| compound | space group | case | functional | remark | result | experiment |
|---|---|---|---|---|---|---|
| CuCrS₂ | R3m | - | PET-OMat-S (machine-learned potential) | - | volume 16.4 Å^3/atom | volume 16.35 Å³/atom (300 K, diffraction) |
| NbW | Cmmm | -1.5% uniaxial strain along [010] | PBEsol | - | volume 16.4 Å^3/atom | - |
| SnGeS4 | I-4 | +0.8% uniaxial strain along [100] | PBEsol | - | hole conductivity effective mass (directional harmonic mean) 0.560 m_0; E(ε) − E(0) 0.020 meV/atom; σ (uniaxial, tension positive) 0.113 GPa | - |
| TmFe₂In | Fm3̄m | - | PET-OMat-S (machine-learned potential) | - | longitudinal wave velocity of the polycrystalline aggregate 3.089 km s⁻¹; speed of sound (shear waves, polycrystal) 1.703 km s⁻¹; ΘD (elastic) 218.8 K | - |
| rock-salt PbTe | Fm3̄m | - | GW (G₀W₀@PBE) | - | theoretical VBM–CBM gap 1.16 eV | band gap 0.3 eV (rock-salt) |
| MgGeO₂ | P4mm | - | HSE06@PBE | - | theoretical smallest valence-to-conduction band gap at the same k-point 2.297 eV | - |
| NiAl₂ | Immm | - | PET-MAD-S 1.6 (machine-learned potential) | doubtful: it relaxed to a cell whose proportions differ from the given one's by over 8% | volume 13.1 Å^3/atom | - |
| HfGeW₂O₁₀ | Pmm2 | - | PBEsol | - | longest Ge–neighbour distance in the first coordination sphere 1.943 Å | - |
| BaSrTi₂O₆ | Amm2 | - | PBE | - | ΔEf -3.11 eV/atom | - |
| ordered Mg₀.₁₂₅Zn₀.₈₇₅O | P3m1 | -3% biaxial strain in the (0001) plane, other dimensions held | PBEsol | - | avg. NN distance rNN 1.934 Å; min. Mg–1NN distance 1.917 Å; longest Mg–neighbour distance in the first coordination sphere 1.935 Å | - |
| ZrMo₂ReS₈ | P3m1 | - | PBE+D3(BJ) | - | ΔEf -0.93 eV/atom | - |
| LiV₂O₄ | P2₁/m | - | r²SCAN | - | largest atomic spin magnetic moment 1.437 μB | - |
| 2H-Ge | - | started as lonsdaleite | PBE | doubtful | elastic constant C44 34.75 GPa; Poisson's ratio (Voigt–Reuss–Hill average) 0.209; empirically estimated Vickers hardness 6.482 GPa; longitudinal wave velocity of the polycrystalline aggregate 4.833 km s⁻¹; speed of sound (shear waves, polycrystal) 2.931 km s⁻¹; ΘD (elastic) 333.7 K | Ge (Fd-3m): Poisson's ratio 0.26 (296 K), longitudinal speed of sound 5400 m/s (low frequency), transverse speed of sound 3.1 km/s (293 K); Ge (diamond structure, Fd-3m): Debye temperature 370 K (approximate value); Ge (diamond, Fd-3m): Knoop hardness 780 kgf/mm² (300 K) |
| SrNb₂C₂ | P2/m | - | PBEsol | - | ΔEf 0.10 eV/atom | - |
| WCoGe | P-62m | - | PBE | - | N(E) within ~0.2 eV of EF 0.999 states/eV per atom; spin polarization near the Fermi level -23.34 %; largest atomic spin magnetic moment 0.748 μB | - |
| AuCuSb | Pmm2 | -1.5% biaxial strain in the (001) plane | PET-OMAD-S (machine-learned potential) | - | E(ε) − E(0) 1.042 meV/atom; average in-plane stress (σxx + σyy)/2 (tensile > 0) -0.474 GPa | - |
| ordered CuCl₀.₂₅I₀.₇₅ | Cm | +5.4% shear strain between [001] and [010] | PBE | - | electron band mass 0.16 m_0 | - |
| BiSbTe₄ | P6̄m2 | - | PBE+D3(BJ) | - | N(E) within ~0.2 eV of EF 0.676 states/eV per atom | - |
| Fe₃PdNi₂ | C2/m | +2% biaxial strain in the (001) plane, other dimensions held | PET-OMat-S (machine-learned potential) | - | E(ε) − E(0) 10.46 meV/atom; average in-plane stress (σxx + σyy)/2 (tensile > 0) 6.624 GPa | - |
| WMoS₂Se₂ | Pm | +4.5% uniaxial strain along [100] | GFN1-xTB (tight binding) | - | E(ε) − E(0) 16.07 meV/atom; σ (uniaxial, tension positive) 6.075 GPa | - |
| Bi₂RuFeO₆ | R3 | +1% biaxial strain in the (0001) plane | PBEsol | - | out-of-plane strain normal to (0001) -1.731 % | - |
| GeSi3 | P3m1 | at 2 GPa | HSE06 | - | theoretical VBM–CBM gap 0.89 eV | - |
| Cd8S4Se3Te | P3m1 | - | r²SCAN | - | ΔEf -0.73 eV/atom | - |
| ordered Ta₁.₅Nb₁.₅Ga | Pmm2 | -1% uniaxial strain along [100] | PET-OMAD-S (machine-learned potential) | - | E(ε) − E(0) 1.356 meV/atom; σ (uniaxial, tension positive) -2.571 GPa | - |
| zinc-blende GaAs | F-43m | on the lattice of AlAs | PBEsol | - | theoretical smallest valence-to-conduction band gap at the same k-point 0.361 eV | unstrained GaAs (F-43m): band gap 1.4 eV (300 K) |
| FePtNi₂ | Pmmm | - | PBE | - | ΔEf -0.10 eV/atom | - |
| C | - | sheet, -2.4% biaxial strain in its plane | LDA | without LO-TO splitting | highest Γ-point phonon frequency 1774 cm^-1 | - |
| PbSnO₂Se | P4/mmm | - | SevenNet-l3i5 (machine-learned potential) | - | Voigt–Reuss–Hill shear modulus 39.49 GPa; Hill Young's modulus EH 101.9 GPa; elastic constant C11 185.8 GPa; elastic constant C12 80.53 GPa; elastic constant C13 32.33 GPa; elastic constant C33 109.3 GPa | - |
| MoSnS₄ | Cmmm | at 1 GPa | r²SCAN | - | N(E) within ~0.2 eV of EF 0.478 states/eV per atom | - |
| Ni6BSi2 | P-62m | -0.8% uniaxial strain along [0001] | PBEsol | - | volume 10.0 Å^3/atom | unstrained Ni6BSi2 (P-62m): volume 10.38 Å³/atom (diffraction) |
| Pb₂SnTiO₆ | P4/mmm | - | PBEsol | without LO-TO splitting | highest Γ-point phonon frequency 745 cm^-1 | - |
| ordered Cd₀.₅Hg₀.₅Se | P3m1 | +0.5% biaxial strain in the (0001) plane | r2SCAN+D4 | doubtful: the gap is so narrow that the bands may be crossed or inverted | theoretical smallest valence-to-conduction band gap at the same k-point 0.085 eV | - |